Simulation summary

DFT-LDA gives a sheet of Re1 S1 Te1 (remark: doubtful) a work function of 4.00 eV. RPBE predicts that LiInO2 (space group I41/amd) (+1.2% biaxial strain in the (001) plane) has a computed smallest direct gap of 2.068 eV. r2SCAN meta-GGA predicts that O6 Si2 Ti1 (space group C2, #5) has a hole mass (harmonic mean over directions) of 2.775 m_e. GGA-PBE predicts that Ir1 Si2 V1 Zr1 (space group I-4m2, #119) has a density of states within about 0.2 eV of the Fermi level of 0.609 states/eV per atom, a spin polarisation near the Fermi level of 44.39 % and a largest spin moment on one atom of 1.477 μB. GGA-PBEsol predicts that ErSi2 (space group P6/mmm) (-1% uniaxial strain along [0001]) (remark: doubtful) has a density of states within about 0.2 eV of the Fermi level of 2.123 states/eV per atom, a mean Fermi velocity of 1.018 10⁵ m/s and an energy relative to the unstrained cell of 0.023 meV/atom. vdW-DF-cx predicts that Bi1 Mn1 Na1 (space group P4/nmm, #129) ((110) biaxial strain, ε = -1.5%) has a computed smallest direct gap of 0.639 eV. HSE06@PBE gives Al5 As6 Ga1 (space group Cm, #8) a computed band gap of 2.06 eV. PET-MAD-S 1.6 (machine-learned potential) gives Al1 Ga1 In2 N4 (space group Pm, #6) a volume of 13.2 Å³/atom. GGA-PBE predicts that Ge1 In2 O6 Zn1 (space group P-6m2, #187) has a lowest optical phonon at the zone centre (negative if imaginary) of 66.63 cm⁻¹. GGA-PBE predicts that cubic SnO2 (space group Pa-3, #205) (8 GPa) (remark: doubtful) has a hole mass (harmonic mean over directions) of 2.143 m_e. GGA-PBE gives wurtzite GaSb (space group P63mc) a formation energy of -0.15 eV/atom. In experiments on GaSb (F-43m), the formation enthalpy is -41.8 kJ/mol (298 K). GGA-PBEsol predicts that Co1 Fe1 Ni6 (space group P4/mmm, #123) has a volume of 10.5 Å³/atom. GGA-PBE gives Ba1 Cd1 O1 S1 (space group R3m, #160) (remark: without LO-TO splitting) a highest zone-center phonon frequency of 287 cm-1. r2SCAN meta-GGA gives TaNb3V2N6 (space group P3m1) (+1.5% biaxial strain in the (0001) plane) a volume of 10.4 Å³/atom. MACE-MPA-0 (machine-learned potential) gives P2 Pt3 Se2 (space group I213, #199) a lowest optical phonon at the zone centre (negative if imaginary) of 46.02 cm⁻¹. GGA-PBE gives Ta2MoGa (space group Fm-3m) a lowest optical phonon at the zone centre (negative if imaginary) of 92.25 cm⁻¹. Stillinger-Weber (force field) predicts that wurtzite CdS ((10-10) biaxial strain, ε = +2%) has a lowest optical phonon at the zone centre (negative if imaginary) of 93.96 cm⁻¹. GGA-PBEsol predicts that N2 O1 Ti2 (space group Cmc21, #36) (remark: without LO-TO splitting) has a highest zone-center phonon frequency of 870 cm-1. GGA-PBE predicts that Ge1 Si1 (space group P3m1, #156) has an elastic constant C33 of 169.7 GPa and an elastic constant C44 of 46.55 GPa. GGA-PBEsol predicts that a sheet of Ge1 S6 Ta1 V1 (in-plane uniaxial ε = +6%, ⊥ shortest lattice translation) has an electron affinity of 5.52 eV. GGA-PBEsol predicts that rutile WO2 (space group P42/mnm) has a density of states within about 0.2 eV of the Fermi level of 0.300 states/eV per atom. WC predicts that Ag2 Co1 Cu1 (space group Pmm2, #25) (9 GPa) has a density of states within about 0.2 eV of the Fermi level of 0.889 states/eV per atom, a spin polarisation near the Fermi level of -64.83 % and a largest spin moment on one atom of 1.575 μB. PET-MAD-S 1.6 (machine-learned potential) predicts that Cl2 Cs1 Rb1 (space group R-3m, #166) has an elastic constant C44 of 12.52 GPa, a Poisson's ratio (Hill average) of 0.277, a longitudinal speed of sound in a polycrystal of 2.915 km/s, a transverse speed of sound in a polycrystal of 1.618 km/s and an elastic Debye temperature of 157.8 K. HSE06@PBE gives C1 F1 K1 O3 Sr1 (space group P-6m2, #187) ((0001) biaxial strain, ε = -1%) a computed band gap of 5.89 eV. When unstrained C1 F1 K1 O3 Sr1 (P-6m2) is measured, the optical gap is 6.36 eV (single crystal, UV transmission cut-off wavelength).